Calculated properties

formula & space group & system & functional & remark & result & expt. \\
\hline
vanadium monoselenide (VSe) & P6$_{3}$/mmc, #194 & - & HSE06 & - & calculated min. direct gap 2.97 eV; calculated energy gap including spin-orbit interaction 2.68 eV & - \\
Na$_{3}$F$_{2}$ & R$\bar{3}$m, #166 & - & r2SCAN & - & calculated bandgap energy 0.0 eV & - \\
cinnabar-type HgSe & P3221 & temperature: 600, bands: hse06, carriers: electrons, doping: 19 & AMSET without the carriers' screening of phonons (r²SCAN's bands fitted to HSE06's, with spin-orbit coupling) & - & AMSET electron drift mobility at T = 600 K 25 cm2/V·s; AMSET-calculated n-type mobility at 600 K along the axis with the second-highest mobility 20 cm2/V·s; POP share of the total electron scattering rate at 600 K (pure crystal) 98 %; inverse electron lifetime due to polar phonons in the impurity-free crystal at 600 K 177.2 per ps; AMSET-calculated mobility at 600 K for an electron concentration of 10¹⁹ cm⁻³ 25 cm2/V·s; electron conductivity σ$_{n}$ at 600 K (10¹⁹ electrons/cm³, AMSET) 40 S/cm & - \\
ordered Cu$_{2}$Te$_{2.5}$Se$_{0.5}$ & Pmmn, #59 & - & r2SCAN & - & calculated bandgap energy 0.0 eV & - \\
Zn3W3O8 & Cm & - & r²SCAN+U & - & G 71 GPa; elastic modulus 190 GPa & - \\
Li2Ti4O9 & P21/m & - & HSE06 & - & formation energy -3.0 eV/atom & - \\
Cs$_{3}$BiTe$_{3}$ & P2$_{1}$3, #198 & - & HSE06 & - & calculated min. direct gap 2.22 eV; calculated energy gap including spin-orbit interaction 1.82 eV & - \\
CdSb2 & Pna21 & (110) surface & r2SCAN & - & surface energy 0.3 J m⁻² & - \\
calcium carbide (CaC$_{2}$) & P6$_{3}$/mmc, #194 & - & HSE06+D3 & - & calculated min. direct gap 3.70 eV; ρ 1.89 g/cm³; formation energy ΔE$_{cp}$ relative to the most competing phases 256 meV/atom & CaC2 (C11 tetragonal, I4/mmm): density = 2.22 g/cm³ \\
cubic antiperovskite Ba$_{3}$SnO & - & - & Boltzmann transport at a constant relaxation time (r²SCAN's bands fitted to HSE06's, with spin-orbit coupling) & - & N$_{v}$*K* for holes (p = 10²⁰ cm⁻³, T = 300 K) 2.0 & - \\
ordered Sn$_{0.375}$Ge$_{0.5}$Si$_{0.125}$ & C2, #5 & - & r²SCAN+rVV10 & - & r2SCAN-BTE κ$_{l}$ ∥ a at room temperature 18.90 W/(m K); lattice thermal conductivity along the b axis at room temperature (BTE, r2SCAN) 17.97 W/(m K); c-axis phonon thermal conductivity κ$_{ph}$ at room temperature (Boltzmann transport equation, r²SCAN meta-GGA) 18.31 W/(m K); κ-weighted median phonon MFP (r2SCAN, BTE, 300 K) 515.7 nm; isotropic average of the lattice thermal conductivity tensor at room temperature without isotopic disorder (phonon Boltzmann equation, r2SCAN meta-GGA) 19.47 W/(m K); fractional four-phonon contribution to the inverse lifetime of heat-carrying phonons at room temperature from Boltzmann transport theory at the r2SCAN level 9.0 % & - \\
GeSiO(PO$_{4}$)$_{2}$ & P1, #1 & - & HSE06 & - & calculated bandgap energy 7.1 eV & - \\
Fe$_{5}$O$_{6}$ & P$\bar{1}$, #2 & - & r²SCAN+U & - & G 65 GPa; elastic modulus 167 GPa & - \\
Ba3InAsP2 & Cmce & gap: HSE06, wavelength: 589, thickness: 50 & r²SCAN with independent particles and HSE06's gap & - & variation of the optical absorption onset with polarisation 0.19 eV; α(589 nm) 8.91 per μm; theoretical maximum solar cell efficiency for a film 50 nm thick 13.4 %; ion-clamped dielectric constant within the independent-particle approximation (IPA) 8.16 & - \\
cubic perovskite strontium titanate & - & - & r2SCAN & - & average volume per atom 12 Å^3/atom & volume = 11.91 Å³/atom (diffraction) \\
ZnTi$_5$B$_8$ & P$\bar{6}$m2, hexagonal & - & r2SCAN & - & ρ 4.76 g/cm³; formation energy ΔE$_{cp}$ relative to the most competing phases 37 meV/atom; crystal binding energy relative to isolated atoms 6.28 eV/atom; total density of states (TDOS) at E$_{F}$ 0.18 per eV per atom & - \\
AlCrV2O8 & C2/m & - & r²SCAN+U & - & calculated min. direct gap 2.62 eV & - \\
Li2Ba3Fe4As6 & Fmmm & - & r2SCAN & - & energy of the lowest non-ferromagnetic order relative to the ferromagnetic state -342 meV per magnetic atom & - \\
U$_{2}$Cr$_{2}$C$_{3}$ & C2/m, #12 & - & r2SCAN & - & formation energy -0.3 eV/atom & - \\
La$_{2}$BeO$_{4}$ & P2$_{1}$/c, #14 & - & HSE06 & - & calculated min. direct gap 5.59 eV & - \\
Ni$_{2}$Zn$_{2}$Ga & P$\bar{3}$m1, #164 & - & r2SCAN & - & average volume per atom 13 Å^3/atom & - \\
NaBiTe$_{2}$ & Fd$\bar{3}$m, #227 & temperature: 600, bands: hse06, carriers: holes, doping: 19 & strained cells' stresses (r²SCAN+rVV10) & - & longitudinal modulus used as AMSET input 60 GPa & - \\
Cu$_{3}$Au$_{3}$Ta$_{2}$Se$_{8}$ & C222, #21 & - & AMSET without the carriers' screening of phonons (r²SCAN's bands fitted to HSE06's, with spin-orbit coupling) & - & hole mobility at 600 K (AMSET) 59 cm2/V·s; p-type PF_max (AMSET, 600 K) 19.8 μW/(cm K²); p-type Seebeck coefficient S (10¹⁹ cm⁻³, 600 K, AMSET) 414 μV/K; maximum p-type thermoelectric figure of merit at 600 K (assumed κ$_{L}$) 0.80; AMSET hole mobility along the second-best axis at 600 K 82 cm2/V·s; Fröhlich scattering rate for holes in the pristine material at 600 K 39.1 per ps & - \\
palladium diarsenide (PdAs$_{2}$) & C2/c, #15 & - & HSEsol & - & calculated bandgap energy 0.8 eV & - \\
Mn$_{2}$V$_{3}$F$_{10}$ & C2/m, #12 & temperature: 300 & Boltzmann equation in r²SCAN+U & without scattering by spins & average lattice thermal conductivity at room temperature from the Boltzmann transport equation with r2SCAN+U 5.65 W/(m K); smallest eigenvalue of the κ$_{lat}$ tensor (r2SCAN+U, T = 300 K) 3.25 W/(m K); κ$_{lat}$ anisotropy (most conductive over least conductive direction) at room temperature calculated with r2SCAN+U 2.7 & - \\
Ga$_{2}$GeTe & I$\bar{4}$2d, #122 & (1 1 0)-oriented surface & r²SCAN+rVV10 & - & surface energy 0.7 J m⁻² & - \\
Y2InThN2 & P63/mmc & (10-10) surface & PBEsol & - & WF 3.0 eV & - \\
Sc7B8O3 & P-6m2 & (0001) surface & r2SCAN & - & WF 4.3 eV & - \\
Au$_{3}$Cd$_{2}$In & P$\bar{3}$m1, #164 & - & PBEsol & - & average volume per atom 19 Å^3/atom & - \\
indium monosulfide (InS) & R$\bar{3}$m, #166 & - & r²SCAN+rVV10 & - & calculated bandgap energy 1.2 eV & InS (orthorhombic, Pnnm): band gap = 2.11 eV (single crystal, 10 K, optical absorption) \\
Sr2AuBi & Fm-3m & - & a learned potential, quasi-harmonic to first order, on a structure that the potential relaxed and DFT didn't & - & average linear thermal expansion coefficient at room temperature (machine-learning potential) 19.1 ppm/K; average Grüneisen parameter at room temperature from a machine-learning potential 1.77; constant-volume temperature derivative of pressure at room temperature from a machine-learned force field 2.36 MPa/K; α$_{a}$(300 K) from a machine-learned interatomic potential 19.1 ppm/K; b-axis CTE at room temperature (ML potential) 19.1 ppm/K; linear thermal expansion coefficient α$_{c}$ at room temperature calculated with a machine learning interatomic potential 19.1 ppm/K & - \\
Ru$_{4}$ZnSi$_{3}$ & Im$\bar{3}$m, #229 & - & r2SCAN & - & average volume per atom 13 Å^3/atom & - \\